Calculated properties

DFT-LDA predicts that rhombohedral Nb3Zr2N5 (space group #166) has a theoretical density of 8.179 g/cm3, a mean distance to the closest neighbouring atom of 2.199 Å, a unit-cell edge length a of 3.121 Å, a c of 38.34 Å and a ⟨dNN⟩ (Nb site, 6-fold coordination) of 2.194 Å.

r2SCAN meta-GGA predicts that orthorhombic Pb3HfTi2O9 (space group #65) (remark: doubtful) has a hole effective mass mh* harmonically averaged over directions of 0.495 m₀.

r2SCAN meta-GGA predicts that chalcopyrite AgInSe2 (space group I-42d) has a lowest Γ-point phonon frequency excluding acoustic modes (imaginary reported as negative) of 24.01 cm-1.

LAK gives rhombohedral CrMoN2 (space group #166) (remark: not the ground state) a N(E) within ~0.2 eV of EF of 0.411 states/eV per atom, a mean carrier speed at the Fermi energy of 4.924 10⁵ m/s, an electron spin polarization in an energy window around EF of 26.40 % and a largest atomic spin magnetic moment of 2.778 μB.

MACE-MPA-0 (machine-learned potential) predicts that Sn2ScTaO6 (space group P4/mmm) has an E_f of -2.39 eV per atom.

GGA-PBE gives tetragonal Ca2Cu6P5 (space group #139) (-1% equibiaxial strain in (001)) (remark: doubtful) an average in-plane stress (σxx + σyy)/2 (tensile > 0) of -1.626 GPa.

GGA-PBEsol predicts that tetragonal YErV2O8 (space group #82) has a net magnetic moment μ of 0.25 μB per atom.

r2SCAN meta-GGA predicts that Pt6GeTa (space group P4/mmm) (at 1.5 GPa) has a N(E) within ~0.2 eV of EF of 0.516 states/eV per atom.

optB86b-vdW predicts that TiN (-3% equibiaxial strain in (001)) has an atomic volume of 9.0 Å³ per atom. Measurements on unstrained TiN (Fm-3m) find a volume of 9.51 Å³/atom (diffraction).

HSE06@PBE gives trigonal WSeTe (space group #164) (+2% (0001) biaxial strain, out-of-plane dimension fixed) a theoretical energy gap of 1.02 eV.

HSE06 hybrid DFT gives trigonal Pb2SnS3 (space group #164) a theoretical lowest direct bandgap of 0.324 eV.

GGA-PBEsol gives a sheet of InI an ionization potential (IP) of 4.72 eV.